Formula	Symmetry	Case	Theory	Remark	Highest Γ-point phonon frequency [cm^-1]	expt.
Rb2NaBeF6	Fm-3m, cubic	-	HSE06	without LO-TO splitting	431	-
VRuCuAu	Pmmm, orthorhombic	-	r2SCAN	doubtful; without LO-TO splitting	234	-
YCu3P	P4mm, tetragonal	-	PET-OMat-S (machine-learned potential)	without LO-TO splitting	324	-
PdSeO4	C2/c	+2.4% uniaxial strain along [100]	PBEsol	without LO-TO splitting	801	-
Ir2ZnAl	P4/mmm, tetragonal	-	r2SCAN	without LO-TO splitting	372	-
MgHg6Se5Te2	R3m, rhombohedral	-0.8% isotropic strain within the (0001) plane	PET-OMAD-S+D3(BJ) (machine-learned potential)	without LO-TO splitting	315	-
Ni5Sn	R32, rhombohedral	-	MACE-MPA-0 (machine-learned potential)	without LO-TO splitting	260	-
TiPd2	I4/mmm, tetragonal	-	HSE06	without LO-TO splitting	216	-
K2CaCdSb2	P-4m2, tetragonal	+2.4% uniaxial strain parallel to [100]	r2SCAN	without LO-TO splitting	208	-
HfTaIr4Zn2	P4/mmm	-	PBEsol	without LO-TO splitting	212	-
ScO2	P-1, triclinic	-	PET-MAD-S 1.6 (machine-learned potential)	without LO-TO splitting	1033	-
PdSe2Br6	P-1, triclinic	external pressure of 1 GPa	rVV10	without LO-TO splitting	256	-
Pd3Bi	Pmmn, orthorhombic	constrained to the Pd3Sn lattice	PET-MAD-S 1.6 (machine-learned potential)	without LO-TO splitting	200	-
HfTaCu	P4/nmm, tetragonal	-	PET-MAD-S 1.6 (machine-learned potential)	without LO-TO splitting	176	-
TiV2	I4/mmm, tetragonal	-	PBEsol	without LO-TO splitting	268	-
ordered Ge0.2Si0.8	I-4m2, tetragonal	external pressure of 0.5 GPa	GFN1-xTB (tight binding)	without LO-TO splitting	444	-
Ge2SnN4	R3m, rhombohedral	-	PET-MAD-S 1.6 (machine-learned potential)	without LO-TO splitting	877	-
CsCl-type RuSi	Pm-3m, cubic	-	PET-OMAD-S (machine-learned potential)	without LO-TO splitting	241	-
VW	Fd-3m, cubic	-	PET-OMat-S (machine-learned potential)	without LO-TO splitting	282	-
h-BN	-	-	GFN1-xTB (tight binding)	doubtful: the differences between the cells may be largely numerical noise or rounding; without LO-TO splitting	1254	highest zone-centre phonon = 1366 cm⁻¹ (hexagonal, AA' stacking, Raman spectroscopy)
BeZn4S4Te	R3m, rhombohedral	-	r2SCAN	without LO-TO splitting	592	-
AgCaYF6	P3, trigonal	-	PBEsol	without LO-TO splitting	409	-
LaZrZn2Sb2	P-3m1, trigonal	-	SevenNet-0 (machine-learned potential)	without LO-TO splitting	184	-
LiSbTe2	P4mm	-	PET-OMat-S+D3(BJ) (machine-learned potential)	without LO-TO splitting	207	-